crystal & space group & system & method & result & experiment \\
\hline
monoclinic Ba2Cu2Cd2S5 & #12 & ε_[001] = -1%, uniaxial & HSE06 & calculated energy band gap 2.2 eV & unstrained Ba2Cu2Cd2S5 (C2/m): band gap 2.21 eV (UV-vis diffuse reflectance) \\
InGa4P5 & R3m & -2% uniaxial strain along [0001] & HISS & calculated energy band gap 2.2 eV & - \\
orthorhombic HgZnS2 & #33 & (001) biaxial strain, ε = -1% & r2SCAN & softest optical mode frequency at q = 0 (negative if unstable) 29.35 cm⁻¹ & - \\
rhombohedral BaB2GeO6 & #148 & - & r²SCAN+D3(BJ) & mean atomic volume 12 Å^3/atom & - \\
rhombohedral In3Al2Sb2As3 & #160 & - & SevenNet-l3i5 (machine-learned potential) & second-order elastic constant C44 17.28 GPa; ν_VRH 0.324; Vickers hardness (empirical model) 2.960 GPa; longitudinal acoustic velocity (polycrystalline average) 3.947 km/s; polycrystalline transverse sound velocity 2.015 km/s; elastic-constant Debye temperature TD 216.8 K & - \\
orthorhombic Cr2Mn & #63 & (010) biaxial strain, ε = -0.8% & MEAM (force field) & softest optical mode frequency at q = 0 (negative if unstable) 98.94 cm⁻¹ & - \\
tetragonal Ti4W & #87 & - & HSE06 & calculated energy band gap 0.0 eV & - \\
monoclinic La2Al2Se & #12 & - & r2SCAN & cell length a 7.597 Å; unit-cell parameter b 4.391 Å; cell length c 8.475 Å; mass density 5.056 g/cm³; avg. NN distance rNN 2.885 Å; average distance between Se and its 6 nearest neighbours 3.110 Å & - \\